Calculated properties

| crystal | space group | functional | volume [Å³/atom] | measured |
|---|---|---|---|---|
| Hf2SSeTe2 | Pm | PBE+D3(BJ) | 26 | - |
| GeHf3N8Si2 | Pm | PET-OMat-S (machine-learned potential) | 14 | - |
| ordered GaSb0.25As0.75 | P-43m | r2SCAN | 24 | - |
| ordered In0.75Ga0.25N | Pm-3m | PBEsol | 12 | - |
| caesium nickel chloride | P63/mmc | PBEsol | 25 | volume 25.93 Å³/atom (100 K, diffraction) |
| HfN3NbZr | P3m1 | PBEsol | 11 | - |
| CuO2Sn | P4mm | LDA | 15 | - |
| HfTaNbC3 | Imm2 | PBEsol | 11 | - |
| Al3AsP2 | Imm2 | PET-OMat-S (machine-learned potential) | 22 | - |
| CGeSi2 | P3m1 | PET-OMat-S (machine-learned potential) | 16 | - |
| ordered Al1.5In0.5NP | R3m | SevenNet-l3i5 (machine-learned potential) | 16 | - |
| Hf2S2Se2Te2Zr | C2 | r2SCAN+D3(BJ) | 27 | - |
| Ga2InN6Sc3 | R3 | r2SCAN+D3(BJ) | 13 | - |
| MoRe | R-3m | PBE | 15 | - |
| PdNiGeSi | Pmn21 | r2SCAN | 14 | - |
| Al2Cu | C2/m | EAM (force field) | 14 | Al2Cu (I4/mcm): volume 14.96 Å³/atom (diffraction) |
| GaIn2P3 | Imm2 | LDA | 23 | - |
| Hf2O9Sr3Zr | Cmmm | LDA | 14 | - |
| CdCu2O4Sn | C2/m | PBEsol | 14 | - |
| La2TeI2 | R-3m | PBE+D3(BJ) | 37 | - |
| zinc-blende CuCl | F-43m | GFN1-xTB (tight binding) | 21 | volume 19.90 Å³/atom (diffraction) |
| Sc4InN5 | I4/m | MACE-MPA-0 (machine-learned potential) | 12 | - |
| PbSnSSe | R3m | PET-OMAD-S (machine-learned potential) | 26 | - |
| Pb3Sr | Pm-3m | WC | 31 | Pb3Sr (P4/mmm): volume 30.84 Å³/atom (diffraction) |